Calculated properties

crystal & space group & system & experiment & theory & remark & result \\
\hline
tetragonal CaMgSe$_{2}$ & #123 & - & - & PBEsol & - & lowest q = 0 optical phonon frequency ν$_{opt}$ (minus sign if imaginary) 72.27 1/cm; ⟨ε$_{∞}$⟩ 6.619; long-wavelength refractive index n$_{∞}$ averaged over polarisation directions 2.573 \\
triclinic NaAg$_{2}$BiBr$_{3}$Cl$_{3}$ & #1 & - & - & PET-OMat-S (machine-learned potential) & - & transverse acoustic velocity v$_{T}$ in polycrystalline form 1.116 km/s; θ$_{D}$^el 120.7 K \\
CGe2Si5 & I-42m & - & - & vdW-DF-C09 & - & V/N 18.1 Å³ per atom \\
hexagonal Fr$_{6}$Se$_{2}$IBr & #187 & biaxial ε$_{∥}$ = -2%, (0001) plane & - & r2SCAN & - & relative change in the (0001) interplanar spacing 1.751 % \\
orthorhombic potassium metagallate & #33 & - & - & PBEsol & - & lowest q = 0 optical phonon frequency ν$_{opt}$ (minus sign if imaginary) 63.23 1/cm; ⟨ε$_{∞}$⟩ 3.170; long-wavelength refractive index n$_{∞}$ averaged over polarisation directions 1.780 \\
rhombohedral Pt$_{2}$NiCuAl$_{2}$ & #160 & - & - & r2SCAN & - & lattice parameter along the a axis 4.027 Å; unit-cell edge length c 20.63 Å; calculated density 9.739 g cm⁻³; mean nearest-neighbour distance 2.473 Å; shortest Al–neighbor distance in the first coordination shell 2.456 Å; first-shell Al bond distance (max.) 2.544 Å \\
rhombohedral Cu$_{2}$MoBr$_{6}$ & #148 & - & - & r2SCAN+rVV10 & - & net magnetic moment μ 0.22 μB/atom \\
trigonal HfZrTiSe$_{6}$ & #149 & - & - & r2SCAN & doubtful: it includes the strain energy of another functional's geometry & alloy formation enthalpy from the P-31m parent compounds HfTi$_{2}$Se$_{6}$ and HfZr$_{2}$Se$_{6}$ 7.547 meV/atom \\
tetragonal bismuth tantalate & #88 & - & BiTaO4 (Pnna): volume 13.72 Å³/atom (diffraction) & PBEsol & - & V/N 13.2 Å³ per atom \\
rhombohedral La$_{6}$MoO$_{12}$ & #148 & at a pressure of 6 GPa & - & PBEsol & - & V/N 15.0 Å³ per atom \\
orthorhombic GaAl$_{2}$PBi$_{2}$ & #44 & - & - & TM & - & V/N 27.2 Å³ per atom \\
orthorhombic ZnSiN2 & Pna21 & - & - & r2SCAN & - & static dielectric constant κ 9.3 \\